Ti6Ru7Al16 (space group Fm-3m) by DFT-r2SCAN → modulus of rigidity (G) 81.9 GPa, Young modulus 208 GPa, Poisson's ratio σ 0.27, ρ 5.38 g cm⁻³, bulk modulus 153 GPa, universal anisotropy factor AU 0.43
La5Ge2Bi (space group I4/mcm) by DFT-r2SCAN → Fermi-level DOS including spin-orbit effects 0.77 per eV per atom
Li3ScI6 (space group C2) by r²SCAN+rVV10 shifted to the HSE06 gap → refractive index in the long-wavelength limit 2.09, high-frequency relative permittivity 4.36, real part of the complex refractive index at 589 nm 2.18, Δn (long-wavelength limit) 0.019, birefringence Δn at 589 nm 0.025, Abbe number 14
Ag3CrCl2F6 (space group C2/m) by r²SCAN+U → Ag-4d N(EF) per eV per Ag atom 0.40, Cr-3d N(EF) per eV per Cr atom 0.53, Cl-3p N(EF) per eV per Cl atom 0.35, F-2p N(EF) per eV per F atom 0.090
Sb4O7 (space group P-1) by DFT-r2SCAN → 11 component of the elastic stiffness tensor in Voigt notation 103 GPa, 12 component of the elastic stiffness tensor in Voigt notation 20.3 GPa, 13 component of the elastic stiffness tensor in Voigt notation 30.4 GPa, 22 component of the elastic stiffness tensor in Voigt notation 96.8 GPa, 23 component of the elastic stiffness tensor in Voigt notation 34.2 GPa, 33 component of the elastic stiffness tensor in Voigt notation 147 GPa
Tl3Ag(SeO4)2 (space group P-3m1) by DFT-r2SCAN → shortest Se–O bond length 1.64 Å, shortest Ag–O bond length 2.49 Å, shortest Tl–O bond length 2.62 Å
LaMgPtAl (space group Amm2) by DFT-r2SCAN → La-5d N(EF) per eV per La atom 0.98, La-4f N(EF) per eV per La atom 0.086, Pt-5d N(EF) per eV per Pt atom 0.12, Al-3p N(EF) per eV per Al atom 0.36
YAgUS4 (space group Imma) by r²SCAN+rVV10 → total magnetic moment per atom 0.3 Bohr magnetons per atom
CeP5 (space group P21/m) by DFT-r2SCAN → 46 component of the elastic stiffness tensor in Voigt notation -13.6 GPa
La4Sc (space group R-3m) by DFT-r2SCAN → ρλ along the worst axis 34.3 ×10⁻¹⁶ Ω m²
KTlIn2I4 (space group P2/m) by r²SCAN+rVV10 → average QTAIM atomic volume of K 22.6 Å^3, average QTAIM atomic volume of Tl 34.0 Å^3, average QTAIM atomic volume of In 32.6 Å^3, average QTAIM atomic volume of I 53.3 Å^3
HfZrTa4 (space group F-43m) by DFT-r2SCAN → 400–700 nm absorption cross section per volume of a sphere in water in the small-particle limit 9.4 μm²/μm³, 700–1350 nm absorption cross section per volume of a sphere in water in the small-particle limit 5.2 μm²/μm³
PrCo4B (space group P6/mmm) by DFT-r2SCAN → Drude plasma frequency 3.07 eV, Fermi-surface rms average of vF 3.17 ×10⁵ m/s, ρ·λ 19.0 ×10⁻¹⁶ Ω m², minimum plasma frequency 2.68 eV, largest principal value of ωp 3.74 eV, ρλ product along the best axis 16.8 ×10⁻¹⁶ Ω m²
TlCeTe2 (space group R-3m) by r²SCAN+rVV10 → Bader partial charge averaged over Tl sites 0.49 e, Bader partial charge averaged over Ce sites 1.69 e, Bader partial charge averaged over Te sites -1.09 e
Cs3TlSe3 (space group C2/m) by r²SCAN+rVV10 → hole effective mass mh* at 3° to the [101] axis 1.8 m₀, hole effective mass along the b axis 6.3 m₀, hole effective mass mh* at 10° to the [10−1] axis 6.5 m₀
Sm2US5 (space group Pnma) by r²SCAN shifted to the HSE06 gap → refractive index in the long-wavelength limit 2.70, high-frequency relative permittivity 7.30, real part of the complex refractive index at 589 nm 2.94, Δn (long-wavelength limit) 0.154, birefringence Δn at 589 nm 0.098, absorption threshold for vertical transitions at α = 1 μm⁻¹ 1.68 eV
Cr2MnCo (space group F-43m) by DFT-r2SCAN → ΔHf 0.0 eV/atom
Lu2RhIr (space group Fm-3m) by DFT-r2SCAN → shortest Lu–Ir bond length 2.89 Å, shortest Lu–Rh bond length 2.89 Å
ZnV3O(PO4)3 (space group P21/m) by r²SCAN+U → E_above_hull 70 meV/atom, ρ 3.70 g cm⁻³
BeGeN2 (space group Pna21) by GW (G0W0 from r²SCAN) → theoretical band-gap energy 5.5 eV; vs experiment: BeGeN2 (Pmc21): band gap = 4.9 eV (powder, diffuse reflectance)
AgGa3Sn (space group P21/m) by DFT-r2SCAN → Ga–Ga nearest-neighbor distance 2.54 Å, shortest Ag–Ga bond length 2.73 Å, shortest Ga–Sn bond length 2.75 Å
SrIrF6 (space group R-3) by DFT-r2SCAN → me* in the ab plane 22 m₀, conduction-band effective mass along c 11 m₀
K2MnCr2Se6 (space group C2/m) by r²SCAN+rVV10 → CBM effective mass 1.10 m₀
Cs2LiMo3F12 (space group R-3m) by r²SCAN+U → average QTAIM atomic volume of Cs 39.4 Å^3, average QTAIM atomic volume of Li 3.0 Å^3, average QTAIM atomic volume of Mo 12.9 Å^3, average QTAIM atomic volume of F 15.5 Å^3
Ti4NbRh3 (space group P4/mmm) by DFT-r2SCAN → Ti-3d N(EF) per eV per Ti atom 1.05, Nb-4d N(EF) per eV per Nb atom 0.96, Rh-4d N(EF) per eV per Rh atom 0.56
LaMg9Al2 (space group I41/amd) by DFT-r2SCAN → La-5d N(EF) per eV per La atom 1.72, La-4f N(EF) per eV per La atom 0.14, Al-3p N(EF) per eV per Al atom 0.44
BaAgScSe3 (space group P21/m) by r²SCAN+rVV10 → average QTAIM atomic volume of Ag 19.1 Å^3, average QTAIM atomic volume of Ba 26.6 Å^3, average QTAIM atomic volume of Sc 11.0 Å^3, average QTAIM atomic volume of Se 32.2 Å^3
RbMgUBr6 (space group P-31c) by DFT-HSE06 → theoretical band-gap energy 3.0 eV
Na2PdNpO6 (space group R-3) by DFT-r2SCAN → EFG Vzz (Na) 1.08 ×10²¹ V/m², asymmetry parameter of the electric field gradient at Na 0.00, absolute value of the nuclear quadrupole coupling constant of sodium 2.70 MHz, highest zero-field quadrupole resonance frequency of the Na nuclei 1.35 MHz, EFG Vzz (O) 11.2 ×10²¹ V/m², asymmetry parameter of the electric field gradient at O 0.04
RbGdCuSe3 (space group Cmcm) by r²SCAN+rVV10 → ΔHf -1.4 eV/atom
Ba8Zn2Ga (space group C2/m) by DFT-r2SCAN → magnetic moment at the Zn site 0.14 Bohr magnetons, magnetic moment at the Ga site 0.31 Bohr magnetons
Ba4GaBi (space group C2/c) by DFT-r2SCAN → volume per atom 47 Å3/atom